Relaxed structures from a DFT study of Mo on Zn's site in ZnTe (F-43m)

They can include metastable forms and reference structures, such as a clean host or a free molecule. Learned potentials proposed many of the starting structures, and made any amorphous part.

A periodic cell (MoTe27Zn26, charge +2, net moment 2 μB), relaxed in HSE06:
54
Lattice="9.1221 0 -9.1221 0 9.1221 -9.1221 9.1221 9.1221 0" pbc="T T T"
Te 10.594 10.615 -16.778
Te 13.674 13.667 -16.709
Te 16.681 16.702 -16.681
Te 10.642 7.613 -13.667
Te 7.61 10.639 -13.657
Te 13.682 10.664 -13.684
Te 10.659 13.668 -13.691
Te 16.708 13.67 -13.676
Te 13.682 16.703 -13.683
Zn 6.101 6.098 -12.143
Zn 9.126 9.126 -12.136
Zn 12.148 12.151 -12.146
Te 13.69 13.67 -10.656
Te 10.691 16.702 -10.678
Te 10.64 4.589 -10.64
Te 7.604 7.604 -10.639
Te 13.668 7.611 -10.641
Te 4.589 10.64 -10.635
Te 10.639 10.639 -10.638
Te 16.759 10.635 -10.6
Te 7.612 13.671 -10.633
Zn 9.123 6.113 -9.12
Zn 6.108 9.126 -9.118
Zn 12.138 9.124 -9.124
Zn 9.123 12.146 -9.12
Mo 9.11 18.14 -9.133
Zn 6.04 3.095 -9.038
Zn 3.106 6.035 -9.047
Te 7.605 4.589 -7.601
Te 4.58 7.613 -7.599
Te 10.639 7.603 -7.603
Te 7.606 10.639 -7.604
Te 13.655 10.638 -7.608
Te 10.632 13.67 -7.609
Zn 3.042 3.061 -6.076
Zn 6.07 6.088 -6.062
Zn 12.145 6.097 -6.099
Zn 9.119 9.123 -6.104
Zn 6.098 12.151 -6.096
Zn 6.019 0.097 -6.016
Zn 9.048 3.089 -6.043
Zn 0.069 6.036 -6.018
Zn 3.075 9.085 -6.047
Te 4.56 4.556 -4.561
Te 7.604 7.611 -4.572
Te 10.633 10.638 -4.585
Zn 3.107 0.097 -3.102
Zn 0.079 3.094 -3.08
Zn 9.063 6.035 -3.098
Zn 3.056 6.087 -3.053
Zn 6.046 9.085 -3.074
Zn 6.082 3.064 -3.042
Zn 3.08 3.09 -0.078
Zn 6.021 6.035 -0.065

A periodic cell (MoTe27Zn26, charge +1, net moment 3 μB), relaxed in HSE06:
54
Lattice="9.1221 0 -9.1221 0 9.1221 -9.1221 9.1221 9.1221 0" pbc="T T T"
Te 13.688 13.69 -16.721
Te 16.721 16.736 -16.727
Te 10.756 10.619 -16.607
Te 10.647 7.586 -13.656
Te 7.608 10.639 -13.669
Te 13.683 10.678 -13.681
Te 10.646 13.691 -13.678
Te 16.722 13.69 -13.688
Te 13.683 16.725 -13.683
Zn 6.09 6.096 -12.153
Zn 9.127 9.126 -12.147
Zn 12.149 12.174 -12.146
Te 16.613 10.604 -10.754
Te 10.625 4.53 -10.625
Te 7.604 7.598 -10.638
Te 13.655 7.583 -10.65
Te 4.572 10.638 -10.635
Te 10.64 10.643 -10.639
Te 7.605 13.685 -10.639
Te 13.679 13.69 -10.642
Te 10.64 16.734 -10.644
Mo 9.124 0.112 -9.12
Zn 6.058 3.054 -9.105
Zn 3.059 6.086 -9.086
Zn 9.123 6.09 -9.12
Zn 6.095 9.126 -9.116
Zn 12.151 9.124 -9.126
Zn 9.123 12.168 -9.121
Te 7.618 4.529 -7.617
Te 4.587 7.586 -7.594
Te 10.639 7.598 -7.605
Te 7.604 10.643 -7.604
Te 13.67 10.637 -7.609
Te 10.638 13.684 -7.605
Zn 6.06 0.055 -6.055
Zn 3.04 3.054 -6.082
Zn 6.092 6.044 -6.091
Zn 0.033 6.085 -6.061
Zn 12.157 6.096 -6.087
Zn 9.117 9.124 -6.093
Zn 6.096 12.173 -6.094
Zn 9.109 3.059 -6.049
Zn 3.13 9.055 -5.988
Te 4.56 4.548 -4.561
Te 7.595 7.583 -4.588
Te 10.634 10.637 -4.574
Zn 3.065 0.054 -3.063
Zn 0.016 3.055 -3.066
Zn 9.093 6.081 -3.06
Zn 5.992 9.051 -3.131
Zn 6.083 3.054 -3.036
Zn 3.03 6.044 -3.029
Zn 3.069 3.057 -0.013
Zn 6.063 6.082 -0.03

A periodic cell (MoTe27Zn26), relaxed in HSE06:
54
Lattice="9.1221 0 -9.1221 0 9.1221 -9.1221 9.1221 9.1221 0" pbc="T T T"
Te 10.65 10.647 -16.733
Te 13.687 13.686 -16.732
Te 16.723 16.714 -16.726
Te 10.652 7.611 -13.69
Te 7.61 10.65 -13.692
Te 13.691 10.667 -13.693
Te 10.653 13.687 -13.697
Te 16.731 13.687 -13.688
Te 13.691 16.739 -13.691
Zn 6.092 6.101 -12.168
Zn 9.13 9.139 -12.171
Zn 12.169 12.18 -12.167
Te 10.649 4.573 -10.651
Te 7.61 7.611 -10.65
Te 13.686 7.61 -10.653
Te 10.65 10.65 -10.651
Te 16.729 10.647 -10.651
Te 4.57 10.65 -10.652
Te 7.609 13.689 -10.653
Te 10.657 16.714 -10.659
Te 13.695 13.688 -10.65
Zn 6.088 3.058 -9.124
Zn 3.063 6.087 -9.122
Zn 9.129 6.097 -9.128
Zn 6.09 9.139 -9.13
Zn 12.171 9.139 -9.128
Zn 9.133 12.181 -9.131
Mo 9.127 18.22 -9.133
Te 7.607 4.573 -7.608
Te 4.572 7.612 -7.608
Te 10.648 7.611 -7.611
Te 7.612 10.65 -7.613
Te 13.689 10.649 -7.609
Te 10.651 13.69 -7.609
Zn 6.088 0.017 -6.086
Zn 3.049 3.054 -6.087
Zn 9.127 3.059 -6.088
Zn 0.015 6.086 -6.076
Zn 6.088 6.095 -6.087
Zn 12.171 6.101 -6.091
Zn 3.059 9.136 -6.079
Zn 9.131 9.139 -6.087
Zn 6.096 12.178 -6.094
Te 4.567 4.567 -4.569
Te 7.606 7.611 -4.572
Te 10.649 10.649 -4.568
Zn 3.053 0.017 -3.05
Zn 9.124 6.085 -3.064
Zn 6.077 9.135 -3.059
Zn 0.012 3.058 -3.048
Zn 6.09 3.055 -3.05
Zn 3.048 6.096 -3.048
Zn 3.05 3.058 -0.013
Zn 6.076 6.084 -0.016

A periodic cell (MoTe27Zn26, net moment 4 μB), relaxed in HSE06 with forces of up to 0.11 eV/Å left:
54
Lattice="9.1221 0 -9.1221 0 9.1221 -9.1221 9.1221 9.1221 0" pbc="T T T"
Te 10.721 10.727 -16.654
Te 13.692 13.694 -16.73
Te 16.718 16.629 -16.71
Zn 12.182 9.139 -15.198
Te 10.652 7.611 -13.694
Te 7.614 10.646 -13.704
Te 13.69 10.65 -13.693
Te 10.656 13.695 -13.691
Te 16.727 13.696 -13.694
Te 13.691 16.746 -13.692
Zn 9.136 3.086 -12.186
Zn 6.091 6.101 -12.168
Zn 12.171 6.102 -12.167
Zn 9.133 9.139 -12.173
Zn 12.174 12.176 -12.173
Te 10.65 4.573 -10.65
Te 7.609 7.613 -10.651
Te 13.696 7.612 -10.651
Te 10.651 10.652 -10.652
Te 16.654 10.733 -10.736
Te 7.599 13.673 -10.662
Te 13.688 13.697 -10.653
Te 10.664 16.63 -10.671
Te 4.554 10.645 -10.645
Zn 6.079 3.082 -9.126
Zn 12.181 3.079 -9.131
Zn 3.071 6.069 -9.107
Zn 9.13 6.099 -9.129
Zn 6.087 9.139 -9.127
Zn 12.174 9.138 -9.132
Zn 9.132 12.18 -9.13
Te 7.608 4.573 -7.61
Te 4.564 7.612 -7.609
Te 10.65 7.613 -7.61
Te 13.705 10.644 -7.616
Te 7.61 10.653 -7.611
Te 10.662 13.672 -7.599
Zn 6.107 0.008 -6.103
Zn 3.058 3.038 -6.081
Zn 9.127 3.084 -6.075
Zn 0.033 6.065 -6.062
Zn 6.09 6.102 -6.09
Zn 12.171 6.1 -6.091
Zn 9.128 9.138 -6.086
Zn 6.088 12.175 -6.088
Te 4.568 4.569 -4.569
Te 7.608 7.611 -4.566
Te 10.644 10.645 -4.556
Zn 6.081 3.039 -3.056
Zn 9.108 6.064 -3.075
Zn 6.075 9.137 -3.064
Zn 3.034 0.009 -3.033
Mo 0.001 0.013 -0.014
Zn 6.068 6.067 -0.028

A periodic cell (MoTe27Zn26, charge -1, net moment 1 μB), relaxed in HSE06 with forces of up to 0.11 eV/Å left:
54
Lattice="9.1221 0 -9.1221 0 9.1221 -9.1221 9.1221 9.1221 0" pbc="T T T"
Zn 12.096 12.091 -18.157
Zn 15.2 15.221 -18.075
Te 10.516 10.486 -16.87
Te 16.834 16.857 -16.842
Te 13.673 13.638 -16.695
Zn 12.116 9.227 -15.259
Zn 9.215 12.081 -15.289
Zn 18.21 15.273 -15.254
Zn 15.243 12.182 -15.164
Zn 12.2 15.218 -15.18
Te 10.663 7.618 -13.685
Te 13.709 10.636 -13.671
Te 7.609 10.663 -13.687
Te 10.687 13.626 -13.719
Te 16.767 13.696 -13.656
Te 13.699 16.756 -13.667
Zn 6.091 6.094 -12.154
Zn 9.131 9.141 -12.171
Zn 9.3 15.198 -12.186
Zn 12.191 6.127 -12.127
Zn 15.291 9.323 -12.082
Zn 18.218 12.112 -12.089
Zn 6.11 12.208 -12.14
Zn 12.211 12.177 -12.137
Te 10.673 4.559 -10.627
Te 7.619 7.611 -10.629
Te 13.741 7.645 -10.589
Te 4.564 10.662 -10.641
Te 10.655 10.65 -10.626
Te 7.648 13.746 -10.613
Te 13.708 13.693 -10.605
Te 10.519 16.837 -10.548
Te 16.953 10.521 -10.413
Zn 15.272 12.108 -9.152
Zn 12.11 15.266 -9.157
Zn 9.136 6.074 -9.111
Zn 6.076 9.139 -9.118
Zn 12.187 9.161 -9.079
Zn 9.155 12.2 -9.093
Te 7.619 4.554 -7.579
Te 4.563 7.612 -7.589
Te 10.659 7.604 -7.587
Te 7.624 10.646 -7.594
Te 13.694 10.68 -7.575
Te 10.659 13.713 -7.582
Zn 3.064 3.094 -6.054
Zn 6.117 6.12 -6.06
Zn 15.246 9.114 -6.132
Zn 9.164 9.155 -6.054
Te 4.59 4.603 -4.532
Te 7.661 7.628 -4.504
Te 10.665 10.678 -4.548
Zn 12.11 9.114 -2.997
Mo 7.671 7.68 -1.446

A periodic cell (MoTe27Zn26, charge +4), relaxed in HSE06 with forces of up to 0.11 eV/Å left:
54
Lattice="9.1221 0 -9.1221 0 9.1221 -9.1221 9.1221 9.1221 0" pbc="T T T"
Te 10.526 10.542 -16.851
Te 13.696 13.695 -16.68
Te 16.731 16.756 -16.729
Te 10.631 7.61 -13.653
Te 13.688 10.712 -13.677
Te 10.687 13.697 -13.667
Te 16.686 13.691 -13.691
Te 13.684 16.688 -13.682
Te 7.624 10.611 -13.648
Zn 6.11 6.115 -12.134
Zn 9.134 9.115 -12.105
Zn 12.127 12.145 -12.119
Te 13.676 13.691 -10.678
Te 10.621 4.592 -10.624
Te 7.604 7.604 -10.639
Te 13.652 7.606 -10.637
Te 4.595 10.609 -10.619
Te 10.637 10.635 -10.636
Te 7.616 13.646 -10.628
Te 10.645 16.755 -10.626
Te 16.81 10.577 -10.546
Zn 9.123 6.147 -9.12
Zn 6.139 9.114 -9.109
Zn 12.109 9.11 -9.136
Zn 9.119 12.114 -9.124
Mo 9.108 18.163 -9.136
Zn 5.943 3.181 -8.972
Zn 3.134 5.992 -8.995
Te 7.62 4.591 -7.621
Te 4.591 7.609 -7.611
Te 10.639 7.604 -7.604
Te 7.607 10.635 -7.606
Te 13.646 10.608 -7.627
Te 10.622 13.643 -7.621
Zn 3.047 3.054 -6.075
Zn 6.061 6.07 -6.058
Zn 12.136 6.119 -6.107
Zn 9.108 9.11 -6.134
Zn 6.123 12.145 -6.117
Zn 5.969 0.133 -5.968
Zn 0.123 5.995 -5.99
Zn 8.967 3.204 -5.921
Zn 3.184 8.991 -5.937
Te 4.557 4.538 -4.565
Te 7.607 7.607 -4.59
Te 10.616 10.608 -4.598
Zn 3.152 0.133 -3.153
Zn 0.147 3.182 -3.18
Zn 5.964 9.003 -3.158
Zn 9.005 6.004 -3.122
Zn 3.061 6.07 -3.063
Zn 6.072 3.06 -3.048
Zn 3.197 3.202 -0.155
Zn 5.996 6.001 -0.119

A periodic cell (MoTe27Zn26, charge -4), relaxed in HSE06:
54
Lattice="9.1221 0 -9.1221 0 9.1221 -9.1221 9.1221 9.1221 0" pbc="T T T"
Zn 15.32 15.321 -18.108
Te 16.939 16.991 -16.929
Te 13.69 13.692 -16.77
Te 10.846 10.596 -16.517
Zn 18.128 15.325 -15.318
Zn 15.292 18.145 -15.289
Zn 9.179 12.08 -15.242
Zn 15.19 12.212 -15.207
Zn 12.188 15.168 -15.203
Te 10.632 7.556 -13.669
Te 7.584 10.636 -13.686
Te 13.716 10.707 -13.665
Te 10.628 13.698 -13.688
Te 16.739 13.717 -13.714
Te 13.687 16.752 -13.7
Zn 9.132 9.125 -12.19
Zn 12.179 12.211 -12.184
Zn 15.19 15.184 -12.188
Zn 12.097 6.035 -12.098
Zn 9.268 15.319 -12.066
Zn 12.096 18.146 -12.101
Te 16.59 10.564 -10.811
Te 4.567 10.633 -10.673
Te 10.605 4.43 -10.637
Te 7.612 7.581 -10.645
Te 13.678 7.552 -10.625
Te 10.646 10.656 -10.647
Te 7.61 13.748 -10.649
Te 13.67 13.718 -10.631
Te 10.456 16.991 -10.455
Zn 12.061 15.329 -9.251
Zn 15.213 12.072 -9.239
Mo 9.16 0.525 -9.107
Zn 9.122 5.998 -9.138
Zn 6.065 9.125 -9.125
Zn 12.188 9.121 -9.134
Zn 3 12.062 -9.076
Zn 9.134 12.243 -9.124
Te 7.621 4.43 -7.657
Te 4.586 7.56 -7.621
Te 10.638 7.57 -7.622
Te 13.695 10.631 -7.598
Te 7.611 10.657 -7.614
Te 10.664 13.738 -7.595
Zn 6.157 6.033 -6.164
Zn 3.054 3.065 -6.093
Zn 9.125 9.122 -6.074
Zn 3.156 9.046 -5.972
Te 4.573 4.601 -4.564
Te 7.637 7.55 -4.585
Te 10.667 10.632 -4.575
Zn 6.017 9.036 -3.123
Zn 9.034 12.08 -3.061
Zn 6.1 3.074 -3.031

A periodic cell (MoTe27Zn26, charge -3, net moment 3 μB), relaxed in HSE06:
54
Lattice="9.1221 0 -9.1221 0 9.1221 -9.1221 9.1221 9.1221 0" pbc="T T T"
Zn 15.279 15.302 -18.172
Zn 12.126 12.122 -18.145
Te 10.546 10.535 -16.829
Te 16.913 16.918 -16.801
Te 13.724 13.706 -16.73
Zn 18.175 15.264 -15.265
Zn 15.264 18.188 -15.267
Zn 12.135 9.227 -15.239
Zn 9.227 12.122 -15.25
Zn 15.215 12.186 -15.175
Zn 12.197 15.198 -15.175
Te 10.65 7.599 -13.702
Te 7.605 10.651 -13.705
Te 10.642 13.704 -13.65
Te 16.762 13.684 -13.661
Te 13.7 16.743 -13.671
Te 13.734 10.629 -13.638
Zn 6.093 6.085 -12.158
Zn 9.14 9.144 -12.189
Zn 12.197 12.185 -12.159
Zn 12.158 6.115 -12.127
Zn 18.19 12.099 -12.088
Zn 6.114 12.164 -12.137
Zn 9.211 15.301 -12.086
Zn 12.107 18.189 -12.103
Zn 15.328 9.256 -12.035
Te 10.659 4.54 -10.634
Te 7.621 7.612 -10.627
Te 13.648 7.641 -10.633
Te 10.659 10.646 -10.635
Te 4.548 10.652 -10.643
Te 7.622 13.643 -10.628
Te 13.711 13.682 -10.612
Te 10.579 16.92 -10.451
Te 16.989 10.572 -10.382
Zn 15.281 12.097 -9.181
Zn 12.113 15.261 -9.196
Zn 9.14 6.059 -9.106
Zn 6.061 9.144 -9.107
Zn 12.179 9.121 -9.106
Zn 9.131 12.177 -9.119
Te 7.612 4.54 -7.59
Te 4.552 7.596 -7.596
Te 10.661 7.59 -7.584
Te 7.617 10.644 -7.588
Te 13.693 10.655 -7.59
Te 10.654 13.694 -7.596
Zn 3.061 3.071 -6.065
Zn 6.123 6.114 -6.083
Zn 9.143 9.121 -6.062
Te 7.617 7.64 -4.59
Te 10.661 10.655 -4.552
Te 4.585 4.585 -4.539
Mo 7.75 7.772 -1.386

A periodic cell (MoTe27Zn26, net moment 2 μB), relaxed in HSE06:
54
Lattice="9.1221 0 -9.1221 0 9.1221 -9.1221 9.1221 9.1221 0" pbc="T T T"
Te 16.778 16.751 -16.762
Te 13.701 13.703 -16.718
Te 10.774 10.65 -16.572
Zn 9.133 6.096 -15.205
Zn 9.122 12.181 -15.164
Zn 15.223 18.23 -15.219
Te 10.648 7.576 -13.653
Te 7.599 10.632 -13.678
Te 13.683 10.674 -13.682
Te 10.649 13.704 -13.669
Te 16.72 13.7 -13.692
Te 13.683 16.737 -13.682
Zn 6.079 6.095 -12.161
Zn 9.126 9.127 -12.157
Zn 6.081 12.162 -12.159
Zn 12.154 12.175 -12.153
Zn 12.143 18.23 -12.145
Te 16.602 10.629 -10.782
Te 10.633 4.517 -10.62
Te 7.605 7.596 -10.639
Te 13.668 7.58 -10.642
Te 4.56 10.63 -10.642
Te 10.64 10.641 -10.639
Te 7.601 13.679 -10.645
Te 13.667 13.701 -10.645
Te 10.586 16.753 -10.603
Mo 9.126 0.209 -9.115
Zn 9.123 6.077 -9.12
Zn 6.083 9.125 -9.119
Zn 12.162 9.125 -9.123
Zn 3.074 12.161 -9.098
Zn 9.121 12.172 -9.121
Zn 15.178 12.156 -9.145
Zn 6.104 15.224 -9.12
Zn 12.138 15.225 -9.123
Te 7.611 4.517 -7.623
Te 4.574 7.579 -7.603
Te 10.638 7.596 -7.606
Te 7.602 10.64 -7.605
Te 13.683 10.63 -7.603
Te 10.64 13.679 -7.6
Zn 6.09 6.042 -6.106
Zn 12.167 6.096 -6.08
Zn 9.119 9.126 -6.085
Zn 6.092 12.174 -6.087
Zn 12.163 12.162 -6.084
Zn 3.118 9.059 -5.997
Te 4.56 4.545 -4.562
Te 7.593 7.575 -4.593
Te 10.643 10.631 -4.567
Zn 6.007 9.06 -3.123
Zn 9.123 12.173 -3.069
Zn 3.032 6.043 -3.016
Zn 9.111 6.098 -3.036

A periodic cell (MoTe27Zn26, net moment 4 μB), relaxed in HSE06:
54
Lattice="9.1221 0 -9.1221 0 9.1221 -9.1221 9.1221 9.1221 0" pbc="T T T"
Zn 12.193 12.193 -18.223
Te 13.701 13.706 -16.716
Te 16.741 16.657 -16.721
Te 10.741 10.729 -16.611
Zn 6.107 9.127 -15.222
Zn 9.13 12.201 -15.167
Zn 15.207 12.17 -15.202
Te 10.653 7.587 -13.67
Te 7.614 10.632 -13.686
Te 13.682 10.652 -13.683
Te 10.65 13.706 -13.667
Te 16.718 13.706 -13.697
Te 13.683 16.753 -13.682
Zn 9.118 3.078 -12.195
Zn 6.079 6.097 -12.163
Zn 9.129 9.12 -12.158
Zn 6.075 12.143 -12.162
Zn 12.161 12.17 -12.16
Te 16.624 10.728 -10.757
Te 7.593 13.665 -10.65
Te 10.642 4.536 -10.636
Te 7.604 7.594 -10.637
Te 13.683 7.588 -10.647
Te 4.55 10.63 -10.627
Te 10.643 10.64 -10.642
Te 13.665 13.706 -10.647
Te 10.626 16.66 -10.64
Mo 9.12 0.086 -9.121
Zn 3.039 6.078 -9.101
Zn 9.123 6.071 -9.121
Zn 6.081 9.119 -9.115
Zn 12.163 9.118 -9.127
Zn 9.122 12.168 -9.121
Zn 15.176 12.191 -9.14
Te 7.601 4.535 -7.608
Te 4.561 7.588 -7.596
Te 10.639 7.593 -7.607
Te 7.599 10.64 -7.602
Te 13.695 10.627 -7.617
Te 10.65 13.663 -7.593
Zn 0.03 6.072 -6.066
Zn 6.086 6.056 -6.095
Zn 12.167 6.098 -6.078
Zn 9.116 9.119 -6.084
Zn 12.17 12.14 -6.08
Zn 3.069 9.105 -6.046
Te 4.56 4.539 -4.562
Te 7.59 7.586 -4.573
Te 10.629 10.63 -4.557
Zn 9.096 6.074 -3.051
Zn 6.053 9.104 -3.074
Zn 3.018 0.006 -3.018
Zn 3.038 6.057 -3.024
Zn 6.084 6.079 -0.016

A periodic cell (MoTe27Zn26, charge -2, net moment 2 μB), relaxed in HSE06:
54
Lattice="9.1221 0 -9.1221 0 9.1221 -9.1221 9.1221 9.1221 0" pbc="T T T"
Zn 12.107 12.113 -18.144
Te 10.52 10.518 -16.852
Te 16.859 16.861 -16.855
Te 13.701 13.678 -16.717
Zn 12.114 9.231 -15.254
Zn 9.222 12.112 -15.266
Zn 18.202 15.272 -15.275
Zn 15.254 18.195 -15.29
Zn 15.227 12.194 -15.168
Zn 12.195 15.209 -15.173
Te 10.679 7.593 -13.691
Te 7.621 10.618 -13.723
Te 13.701 10.656 -13.663
Te 10.641 13.685 -13.671
Te 16.755 13.72 -13.669
Te 13.689 16.764 -13.672
Zn 6.084 6.11 -12.155
Zn 9.15 9.13 -12.185
Zn 6.095 12.088 -12.156
Zn 9.087 3.05 -12.084
Zn 12.241 6.135 -12.122
Zn 15.317 9.363 -12.074
Zn 12.19 12.2 -12.147
Zn 9.178 15.192 -12.074
Te 10.699 4.588 -10.628
Te 7.621 7.62 -10.627
Te 13.762 7.651 -10.588
Te 4.524 10.622 -10.63
Te 10.687 10.618 -10.635
Te 7.622 13.542 -10.628
Te 13.685 13.723 -10.611
Te 10.505 16.872 -10.514
Te 16.96 10.623 -10.415
Zn 6.159 3.046 -9.175
Zn 12.068 15.272 -9.165
Zn 9.151 6.089 -9.11
Zn 6.06 9.132 -9.101
Zn 12.228 9.141 -9.086
Zn 9.153 12.11 -9.094
Zn 6.186 15.172 -9.054
Te 7.627 4.583 -7.572
Te 4.544 7.596 -7.581
Te 10.676 7.614 -7.584
Te 7.611 10.617 -7.562
Te 13.719 10.691 -7.591
Te 10.645 13.677 -7.592
Zn 3.072 3.082 -6.059
Zn 6.126 6.13 -6.045
Zn 9.169 9.133 -6.036
Te 4.611 4.574 -4.527
Te 7.645 7.649 -4.514
Te 10.654 10.694 -4.54
Zn 12.072 9.086 -2.995
Mo 7.669 7.765 -1.449

A periodic cell (MoTe27Zn26, charge -2), relaxed in HSE06:
54
Lattice="9.1221 0 -9.1221 0 9.1221 -9.1221 9.1221 9.1221 0" pbc="T T T"
Zn 12.118 12.116 -18.164
Zn 15.259 15.255 -18.068
Te 16.901 16.913 -16.852
Te 10.555 10.54 -16.82
Te 13.7 13.674 -16.704
Zn 9.206 12.115 -15.257
Zn 18.188 15.277 -15.277
Zn 15.259 18.199 -15.287
Zn 12.134 9.221 -15.237
Zn 15.237 12.185 -15.165
Zn 12.193 15.217 -15.177
Te 10.658 7.601 -13.69
Te 7.606 10.644 -13.697
Te 10.664 13.674 -13.673
Te 16.766 13.695 -13.656
Te 13.698 16.756 -13.671
Te 13.724 10.639 -13.644
Zn 6.088 6.096 -12.158
Zn 9.146 9.142 -12.177
Zn 6.1 12.174 -12.151
Zn 12.194 6.113 -12.134
Zn 15.317 9.329 -12.057
Zn 18.191 12.094 -12.074
Zn 12.202 12.186 -12.135
Zn 9.302 15.259 -12.116
Zn 12.082 18.2 -12.109
Te 7.596 13.722 -10.653
Te 10.662 4.556 -10.633
Te 7.622 7.615 -10.628
Te 13.743 7.605 -10.627
Te 4.553 10.645 -10.644
Te 10.66 10.648 -10.621
Te 13.71 13.696 -10.604
Te 10.515 16.915 -10.469
Te 16.988 10.507 -10.38
Zn 15.293 12.094 -9.182
Zn 12.088 15.278 -9.182
Zn 9.149 6.083 -9.103
Zn 6.071 9.142 -9.105
Zn 12.236 9.128 -9.111
Zn 9.123 12.221 -9.125
Te 7.617 4.556 -7.592
Te 4.558 7.601 -7.593
Te 10.668 7.619 -7.585
Te 7.626 10.648 -7.589
Te 13.706 10.675 -7.589
Te 10.652 13.709 -7.594
Zn 3.057 3.079 -6.069
Zn 6.116 6.112 -6.061
Zn 9.142 9.128 -6.018
Te 4.579 4.579 -4.55
Te 7.622 7.607 -4.513
Te 10.659 10.675 -4.542
Mo 7.6 7.606 -1.527

A periodic cell (MoTe27Zn26, charge -1, net moment 3 μB), relaxed in HSE06:
54
Lattice="9.1221 0 -9.1221 0 9.1221 -9.1221 9.1221 9.1221 0" pbc="T T T"
Zn 12.072 12.071 -18.167
Te 10.497 10.464 -16.88
Te 16.769 16.772 -16.884
Te 13.653 13.593 -16.692
Zn 12.114 9.242 -15.26
Zn 9.203 12.066 -15.306
Zn 15.253 12.184 -15.164
Zn 12.191 15.187 -15.179
Te 10.696 7.607 -13.694
Te 7.619 10.591 -13.734
Te 13.704 10.665 -13.667
Te 10.675 13.59 -13.723
Te 16.749 13.768 -13.702
Te 13.674 16.761 -13.693
Zn 6.08 6.136 -12.165
Zn 9.15 9.118 -12.183
Zn 6.079 12.052 -12.171
Zn 9.127 3.16 -12.129
Zn 15.321 9.501 -12.052
Zn 12.205 12.184 -12.121
Zn 9.225 15.055 -12.141
Te 10.726 4.627 -10.614
Te 7.623 7.617 -10.626
Te 4.516 10.592 -10.631
Te 10.699 10.593 -10.63
Te 7.611 13.546 -10.639
Te 13.661 13.768 -10.621
Te 10.477 16.774 -10.606
Te 13.824 7.607 -10.549
Te 16.974 10.818 -10.397
Zn 6.115 3.157 -9.127
Zn 9.155 6.107 -9.098
Zn 2.954 6.171 -9.12
Zn 6.067 9.118 -9.1
Zn 12.248 9.129 -9.068
Zn 9.155 12.084 -9.094
Zn 6.114 15.058 -9.02
Te 4.554 7.605 -7.557
Te 10.684 7.617 -7.566
Te 7.619 10.593 -7.55
Te 13.72 10.712 -7.598
Te 10.639 13.672 -7.607
Te 7.636 4.623 -7.532
Zn 0.007 6.168 -6.163
Zn 15.227 9.082 -6.179
Zn 3.064 3.086 -6.061
Zn 6.118 6.146 -5.997
Zn 9.179 9.126 -6.002
Te 4.61 4.561 -4.522
Te 10.647 10.712 -4.53
Te 7.696 7.604 -4.429
Zn 3.141 6.151 -3.012
Zn 12.066 9.086 -3.019
Mo 7.67 7.96 -1.453

A periodic cell (MoTe27Zn26, charge +2, net moment 2 μB), relaxed in DD-RSH-CAM:
54
Lattice="9.1221 0 -9.1221 0 9.1221 -9.1221 9.1221 9.1221 0" pbc="T T T"
Te 10.587 10.611 -16.785
Te 13.673 13.667 -16.707
Te 16.682 16.706 -16.682
Te 10.643 7.616 -13.668
Te 7.614 10.64 -13.656
Te 13.682 10.665 -13.684
Te 10.66 13.667 -13.692
Te 16.706 13.67 -13.675
Te 13.682 16.701 -13.683
Zn 6.101 6.097 -12.143
Zn 9.126 9.124 -12.135
Zn 12.148 12.15 -12.146
Te 13.691 13.67 -10.658
Te 10.691 16.706 -10.676
Te 10.64 4.591 -10.639
Te 7.604 7.604 -10.64
Te 13.669 7.614 -10.641
Te 4.59 10.64 -10.632
Te 10.639 10.64 -10.638
Te 16.765 10.632 -10.594
Te 7.614 13.673 -10.631
Zn 9.123 6.114 -9.12
Zn 6.11 9.124 -9.117
Zn 12.137 9.122 -9.125
Zn 9.123 12.144 -9.121
Mo 9.11 18.134 -9.134
Zn 6.042 3.093 -9.04
Zn 3.107 6.036 -9.048
Te 7.606 4.591 -7.601
Te 4.579 7.616 -7.598
Te 10.64 7.603 -7.603
Te 7.606 10.64 -7.604
Te 13.654 10.638 -7.611
Te 10.63 13.672 -7.612
Zn 3.04 3.06 -6.078
Zn 6.07 6.088 -6.062
Zn 12.145 6.096 -6.099
Zn 3.071 9.091 -6.051
Zn 9.118 9.122 -6.105
Zn 6.097 12.15 -6.096
Zn 6.018 0.099 -6.016
Zn 9.052 3.085 -6.047
Zn 0.068 6.037 -6.017
Te 4.56 4.555 -4.561
Te 7.604 7.614 -4.57
Te 10.63 10.637 -4.586
Zn 3.107 0.099 -3.102
Zn 0.076 3.091 -3.077
Zn 9.065 6.036 -3.098
Zn 3.056 6.088 -3.054
Zn 6.049 9.091 -3.071
Zn 6.083 3.064 -3.041
Zn 3.076 3.086 -0.075
Zn 6.021 6.035 -0.063
